Compound  Space group  Case  Functional  Remark  Result  measured
A-type Y₂O₃  P3̄m1  -  RPBE  doubtful  hole effective mass mh* harmonically averaged over directions 0.901 m_0  -
TiS₂  I4₁/amd  -  GGA-PBEsol  -  V/N 18.8 Å³ per atom  TiS2 (C2/m): volume 39.12 Å³/atom (diffraction)
B1 KH  -  -  GGA-PBEsol  -  theoretical electronic band gap 3.25 eV  -
K₂Te  Fm3̄m  -  PW91  doubtful  hole effective mass mh* harmonically averaged over directions 2.541 m_0  -
IrO2  P42/mnm  at 9 GPa  GGA-PBEsol  -  N(E) within ~0.2 eV of EF 0.454 states/eV per atom; Hill-averaged shear modulus GH 95.47 GPa; VRH Young's modulus 262.1 GPa; C11 364.0 GPa; C12 332.7 GPa; C13 259.9 GPa  -
B2 YAg  -  -  GGA-PBEsol  -  V/N 23.0 Å³ per atom  volume 23.70 Å³/atom (diffraction)
LaYNb₂O₈  C2  -  GGA-PBEsol  -  bulk elastic modulus 143 GPa  -
CuAl  Pmmn  -  PBE+rVV10L  -  N(E) within ~0.2 eV of EF 0.263 states/eV per atom; avg. Fermi velocity vF 8.022 10⁵ m/s  -